Computed values

[PBEsol] Cs2SiSe3 (space group C2/m), Al substituting for Si, 16.7% Al: unit-cell edge length a = 14.15 angstrom, unit-cell edge length b = 7.306 angstrom, unit cell dimension c = 10.27 angstrom, average distance from the impurity site to the 4 nearest atoms = 2.400 angstrom, volume change per atom = 0.455 %
[r²SCAN] ferroelectric NaNO2: atomic volume = 12.8 Å³/atom [experiment: volume = 13.83 Å³/atom (diffraction)]
[LDA] Al2Ga4P3As3 (space group P1, No. 1), neutral Ga on the Al site (next to 1 As and 3 P), 36-atom simulation cell: calculated largest eigenvalue gap in the neighborhood of the Fermi level = 1.153 eV, calculated ε(lowest unoccupied) − ε(highest occupied) = 1.153 eV
[PBEsol] Al4PAs2Sb(11-20) (space group R3m, No. 160), film thickness 6.1 Å: ionization energy = 5.16 eV